orthorhombic AsGa$_3$P$_2$ (Imm2, no. 44) by LDA -> shear modulus (Hill average) 52.48 GPa, Young's modulus (Hill average) 130.4 GPa
monoclinic O$_6$Si$_2$Ti (C2, no. 5), under biaxial strain of +1.6% in the (001) plane by rigid-ion Morse (force field) -> energy relative to the unstrained cell 1.527 meV/atom, mean in-plane stress, positive in tension 1.038 GPa
Ga4P2AsSb (I-4), +1.6% biaxial strain in the (110) plane by PBEsol -> hole mass (harmonic mean over directions) 0.105 m_e, energy relative to the unstrained cell 5.131 meV/atom, mean in-plane stress, positive in tension 2.354 GPa
GeScGaS4 (I-4m2) by PET-MAD-S 1.6 (machine-learned potential) (remark: without LO-TO splitting) -> highest zone-center phonon frequency 327 cm-1
monoclinic ordered Mg$_{0.5}$Zn$_{0.5}$O (Cm, no. 8) by LDA (remark: doubtful: it includes the strain energy of another functional's geometry) -> energy relative to the P3m1 order 0.532 meV/atom
TiO2 (P6222), +2% biaxial strain in the (10-10) plane, other dimensions held by PBE -> computed band gap 3.16 eV; vs measured: unstrained TiO2 (phase not stated): band gap 3.2 eV (pure)
orthorhombic Al$_3$Ga$_3$NSb$_5$ (Pmm2, no. 25) by LDA -> density of states within about 0.4 eV of the Fermi level 0.139 states/eV per atom
klockmannite CuSe (P63/mmc), +1.5% biaxial strain in the (0001) plane by MACE-MPA-0 (machine-learned potential) -> energy relative to the unstrained cell 4.432 meV/atom, mean in-plane stress, positive in tension 2.240 GPa
ordered W$_{0.5}$Mo$_{0.5}$Te$_2$, ultrathin sheet, ε$_{biax}$ = +2.4% in plane by PBEsol -> mean distance to the nearest neighbour 2.722 Å, height between the outermost atoms 3.549 Å, shortest distance from Te to its first shell of neighbours 2.721 Å, longest distance from Te to its first shell of neighbours 2.725 Å
tetragonal Al$_2$CoCu (P4/mmm, no. 123) by PBEsol -> formation energy -0.42 eV/atom
orthorhombic ordered Ga$_{0.5}$Al$_{0.5}$P (Pmc2$_1$, no. 26) by GLLB-SC -> hole mass (harmonic mean over directions) 0.388 m_e
tetragonal Cl$_4$K$_2$Ni (P4/mmm, no. 123) by r2SCAN (remark: doubtful) -> hole mass (harmonic mean over directions) 5.416 m_e
BaPbO2 (P4/mmm) by PBE -> formation energy -1.74 eV/atom
A15 trimolybdenum silicide by r2SCAN -> volume 14.6 Å³/atom; vs measured: volume 14.61 Å³/atom (diffraction)
EuPb3 (P4/mmm) by r2SCAN -> largest spin moment on one atom 6.902 μB
rhombohedral CuGaOSe (R3m, no. 160), under 1.5 GPa pressure by PBEsol -> computed band gap 0.00 eV
orthorhombic MgO$_4$Sn$_3$ (Amm2, no. 38), under biaxial strain of -0.8% in the (001) plane by PBE0@PBE -> computed band gap 2.11 eV
trigonal C$_2$MoSi (P3m1, no. 156), +3% axial strain along [0001] at fixed cross-section by PET-OMat-S (machine-learned potential) (remark: without LO-TO splitting) -> highest zone-center phonon frequency 781 cm-1
trigonal ordered Ga$_{0.5}$Al$_{0.5}$N (P3m1, no. 156), +0.5% uniaxial deformation along [1$\bar{1}$00] by PBEsol -> lowest optical phonon at the zone centre (negative if imaginary) 181.1 cm⁻¹
monoclinic Ga$_3$In$_3$S$_2$Se$_4$ (Cm, no. 8), -2% uniaxial deformation along [100] by r²SCAN+D3(BJ) -> longest distance from Se to its first shell of neighbours 2.632 Å, mean transverse strain 0.259 %
rock-salt niobium(IV) carbide (Fm$\bar{3}$m, no. 225) by PBE -> density of states within about 0.2 eV of the Fermi level 0.359 states/eV per atom, mean Fermi velocity 8.233 10⁵ m/s, Drude plasma energy (mean over directions) 7.585 eV, resistivity times mean free path, ρλ (mean over directions) 7.060 10⁻¹⁶ Ω m²
tetragonal ordered Ta$_{0.5}$Nb$_{0.5}$Ru$_3$ (P4/mmm, no. 123), under biaxial strain of -1.6% in the (001) plane by LDA (remark: doubtful) -> energy relative to the unstrained cell 9.954 meV/atom
rhombohedral AlAsGa$_3$P$_3$ (R3m, no. 160) by LDA -> mean electron effective mass 0.33 m_e
monoclinic Al$_5$CoCuIrPt$_2$ (Pm, no. 6) by SevenNet-0 (machine-learned potential) -> lowest optical phonon at the zone centre (negative if imaginary) 43.58 cm⁻¹
trigonal AuCo$_2$Cu$_3$Sn$_6$ (P312, no. 149), +2.4% uniaxial deformation along [11$\bar{2}$0] by MACE-MPA-0 (machine-learned potential) -> energy relative to the unstrained cell 2.449 meV/atom, uniaxial stress, positive in tension 1.694 GPa
monoclinic MoNbS$_6$W (Cm, no. 8) by optB88-vdW -> density of states within about 0.2 eV of the Fermi level 0.347 states/eV per atom
rhombohedral AlCu (R$\bar{3}$m, no. 166), +2.4% uniaxial deformation along [0001] by EAM (force field) -> volume 13.2 Å³/atom; vs measured: unstrained AlCu (C2/m): volume 14.03 Å³/atom (diffraction)
cubic thorium dodecaboride (Fm$\bar{3}$m, no. 225), under biaxial strain of +1.2% in the (111) plane by PBEsol -> density of states within about 0.4 eV of the Fermi level 0.131 states/eV per atom, energy relative to the unstrained cell 4.441 meV/atom, mean in-plane stress, positive in tension 7.088 GPa
LaFeO3 (R-3c) by PBEsol -> formation energy -2.51 eV/atom; vs measured: LaFeO3 (Pnma): formation enthalpy -1351 kJ/mol (compiled experimental thermochemistry)
orthorhombic Co$_3$F$_4$O$_2$ (Pmn2$_1$, no. 31) by PET-OMat-S (machine-learned potential) (remark: not the ground state) -> volume 11.1 Å³/atom
Zr5C2N3 (R-3m) by PBEsol -> volume 12.2 Å³/atom
orthorhombic F$_6$KMgMn (Imma, no. 74) by PBE+U -> largest spin moment on one atom 3.810 μB